Formula & Symmetry & System & Theory & Remark & Result & experimental value \\
\hline
CdCu2SiS3Se & Cm, monoclinic & - & vdW-DF3-opt1 & - & mean electron mass 0.14 electron masses & - \\
Ag2Ca3AsP3 & Cm, monoclinic & - & HSE06 & - & calculated band gap 0.00 eV & - \\
scheelite-type MoCaO4 & I4_1/a, tetragonal & - & HSE06 & - & mean electron mass 2.36 electron masses & - \\
Pb5MgSe2Te4 & P3m1, trigonal & - & GAM & - & volume 42.5 Å³ per atom & - \\
RuMnGe & P6_3/mmc, hexagonal & in the MnCoGe lattice & PBEsol+DMFT & - & largest lasting moment of a d shell in the paramagnet 2.672 μB; largest instantaneous moment of a d shell 3.022 μB & - \\
BiF3 & P63/mmc & at 10 GPa & HSE06 & - & calculated band gap 7.05 eV & - \\
MnAu9Co2 & P4/mmm & - & PBEsol & - & net moment 0.64 μB per atom & - \\
AuCl3 & P2_1/c, monoclinic & (001) biaxial strain, ε∥ = +2.25%, ε⊥ = 0 & revPBE0 & - & calculated smallest direct gap 3.333 eV; median energy of the optical transitions 8.067 eV & - \\
GaCoCu2Se4 & Fmm2, orthorhombic & ↑↑↓ spin order & AM05 & - & net moment 0.11 μB per atom & - \\
Al3PdRh2Hf3 & P-62m, hexagonal & biaxial ε∥ = -3%, (0001) plane & LAK & - & density of states within about 0.2 eV of the Fermi level 0.454 states/eV per atom & - \\
V2N & I4_1/amd, tetragonal & - & PBEsol+SOC & - & calculated band gap 0.00 eV & - \\
wurtzite LiBr & P6_3mc, hexagonal & at 1.5 GPa & PBEsol & without LO-TO splitting & top optical phonon 360 cm⁻¹ & LiBr (Fm-3m): highest zone-centre phonon 171 cm⁻¹ (film, 295 K, far-infrared transmission minimum) \\